| crystal | space group | theory | calculated band gap Eg [eV] | expt. |
|---|---|---|---|---|
| GaTi8Nb8Sb7O48 | No. 1 | r2SCANh | 3.29 | - |
| Ba2SnS4 | No. 14 | HSE06 | 3.02 | - |
| ScWO4 | No. 2 | HSE06+D3 | 2.06 | - |
| Bi2CdS4 | No. 166 | DD-r2SCANH with spin-orbit coupling | 0.93 | - |
| Hf2Se3S3 | No. 6 | HSE06 | 1.31 | - |
| inverse trirutile Cr2WO6 | No. 136 | r2SCAN+U+rVV10 | 1.75 | - |
| GdHBrF | No. 166 | r2SCAN+rVV10 | 3.56 | - |
| spinel zinc indate | - | an optimally tuned hybrid with spin-orbit coupling | 3.50 | - |
| CsLaCdSe3 | No. 63 | G0W0 with spin-orbit coupling | 3.36 | - |
| LiSbS | P4/nmm | HSE06 | 0.00 | - |
| zincblende gallium(III) antimonide | No. 216 | G0W0 with spin-orbit coupling | 0.70 | band gap 0.8 eV (80 K, optical absorption edge) |
| AgZn2GaS4 | No. 82 | G0W0 with spin-orbit coupling | 2.60 | - |